Computed values

Cu3NaOS (space group R3m) was studied in PBE+U+D3(BJ), where its mean atomic volume equals 18.0 Å³/atom.
Ge3Si5 (space group P3m1) (-2% biaxial strain in the (0001) plane) was studied in GGA-PBE, where its mean atomic volume equals 20.9 Å³/atom.
Within GGA-PBE, Fe3Ni5Zn2 (space group P4/mmm) (+1.5% equibiaxial strain in (001)) is found to have a mean atomic volume of 11.8 Å³/atom.
In experiments on ZrHg3 (Pm-3m), the volume is 20.79 Å³/atom (diffraction). Within r2SCAN+rVV10, ZrHg3 (space group Pm-3m) is found to have a mean atomic volume of 21.3 Å³/atom.